{"formula": "tellurantimony (diantimony tritelluride)", "xc": "r²SCAN+D3(BJ)", "lattice parameter a [Å]": 4.282, "unit cell dimension c [Å]": 30.86, "volumetric mass density [g/cm³]": 6.365, "average nearest-neighbor distance ⟨d_NN⟩ [Å]": 3.032, "lab value": "a = 4.25 Å, density 6.5 g/cm³ (300 K)"}
{"formula": "O5 Sn1 W1", "sg": "Pm, #6", "case": "under biaxial strain of -1.6% in the (001) plane", "xc": "PBE", "remark": "doubtful", "effective mass of electrons [m0]": 0.73}
{"formula": "C6 Si5 Sn1", "sg": "P3m1, #156", "case": "at p = 6 GPa", "xc": "HSE06@PBE", "calculated direct gap E_g,dir [eV]": 3.320}
{"formula": "Cd1 In8 Pd1", "sg": "C222, #21", "xc": "SevenNet-l3i5 (machine-learned potential)", "V/N [Å3/atom]": 26.0}
{"formula": "Mn3TeO6", "sg": "R-3", "case": "-2.25% biaxial strain in the (11-20) plane, other dimensions held", "xc": "LDA+U", "remark": "not the ground state", "total magnetic moment per atom [μ_B/atom]": 1.50}
{"formula": "BaI2", "sg": "P-3m1", "xc": "PBE+D3(BJ)", "total energy with respect to the Pnma structure [meV per atom]": 94.11}
{"formula": "CdPbSi", "sg": "P63/mmc", "xc": "LDA", "remark": "doubtful", "density of electronic states g(E) within roughly 0.2 eV on either side of the Fermi level [states/eV per atom]": 0.482}
{"formula": "Ag1 As1 Cl1 In1", "sg": "P3m1, #156", "case": "under biaxial strain of -1% in the (0001) plane", "xc": "r2SCAN", "V/N [Å3/atom]": 27.8}
{"formula": "In6PAs2Sb3", "sg": "P3m1", "xc": "r2SCAN", "elastic stiffness constant C44 [GPa]": 22.11, "polycrystalline Poisson's ratio ν (Hill average)": 0.289, "H_V (empirical estimate) [GPa]": 3.734, "aggregate compressional wave velocity V_P [km/s]": 3.908, "transverse elastic wave velocity in the polycrystal [km/s]": 2.128, "θ_D from the mean sound velocity [K]": 224.3}
{"formula": "H2 O2 Pb1", "sg": "Cm, #8", "xc": "HSE06@PBE", "calculated E_gap [eV]": 3.39}
{"formula": "Ge1 N8 Si5", "sg": "I-4, #82", "case": "+2% biaxial (110) strain at constant perpendicular cell length", "xc": "GFN1-xTB (tight binding)", "E(ε) − E(0) [meV per atom]": 11.99, "⟨σ_∥⟩ (tension positive) [GPa]": 8.671}
{"formula": "As1 In2 P1", "sg": "R3m, #160", "xc": "PBE", "lowest zone-centre optic mode frequency (negative when imaginary) [1/cm]": 47.46}
{"formula": "C2 Ge1 Si2", "sg": "R3m, #160", "xc": "LDA", "V/N [Å3/atom]": 12.3}
{"formula": "Ge1 Si4", "sg": "R3m, #160", "case": "+2% biaxial (10-10) strain at constant perpendicular cell length", "xc": "PBEsol", "effective mass of electrons [m0]": 0.27}
{"formula": "rocksalt gallium mononitride", "sg": "Fm-3m, #225", "case": "under biaxial strain of -4.5% in the (001) plane", "xc": "LDA", "remark": "without LO-TO splitting", "highest optical phonon frequency at Γ [1/cm]": 448, "lab value": "unstrained GaN (F-43m): highest zone-centre phonon 552 cm⁻¹"}
{"formula": "Hg1 S5 Zn4", "sg": "R3m, #160", "xc": "WC", "calculated direct gap E_g,dir [eV]": 0.706}
{"formula": "C1 Mo1 N1 Nb1", "sg": "P3m1, #156", "xc": "PBE", "density of electronic states g(E) within roughly 0.2 eV on either side of the Fermi level [states/eV per atom]": 0.311, "average Fermi velocity [10⁵ m/s]": 3.324, "ħω_p (directional average) [eV]": 3.393, "ħω_p,ab [eV]": 3.533, "c-axis unscreened plasma energy [eV]": 3.094, "direction-averaged ρλ [10⁻¹⁶ Ω m²]": 21.09}
{"formula": "Si1 Ti1 V1", "sg": "F-43m, #216", "xc": "PBEsol", "total magnetic moment per atom [μ_B/atom]": 1.11}
{"formula": "Ni", "sg": "Im-3m", "xc": "PBE", "V/N [Å3/atom]": 11.0, "lab value": "Ni (Fm-3m): volume 10.94 Å³/atom (diffraction)"}
{"formula": "Cu2 In1 O4 Sc1", "sg": "P2/m, #10", "xc": "MACE-MPA-0 (machine-learned potential)", "heat of formation [eV atom⁻¹]": -1.87}
{"formula": "La1 Mn2 Si2", "sg": "I4/mmm, #139", "case": "under biaxial strain of -3% in the (001) plane", "xc": "PBEsol", "lattice parameter a [Å]": 3.847, "unit cell dimension c [Å]": 10.87, "volumetric mass density [g/cm³]": 6.293, "average nearest-neighbor distance ⟨d_NN⟩ [Å]": 2.478, "minimum first-shell distance around La [Å]": 3.059, "d_max from La to its first coordination shell [Å]": 3.330, "lab value": "unstrained La1 Mn2 Si2 (I4/mmm): a = 4.114, c = 10.611 Å (diffraction)"}
{"formula": "α-scandium", "case": "at p = 4.5 GPa", "xc": "PBE", "relative volume change [%]": -7.087}
{"formula": "Ga2 O6 Zn3", "sg": "R3m, #160", "xc": "PBEsol", "heat of formation [eV atom⁻¹]": -1.67}
{"formula": "Hg5 Se4 Te1", "sg": "I-4m2, #119", "case": "[001] axis strained by +2%, remaining dimensions unchanged", "xc": "Stillinger-Weber (force field)", "lowest zone-centre optic mode frequency (negative when imaginary) [1/cm]": 32.85}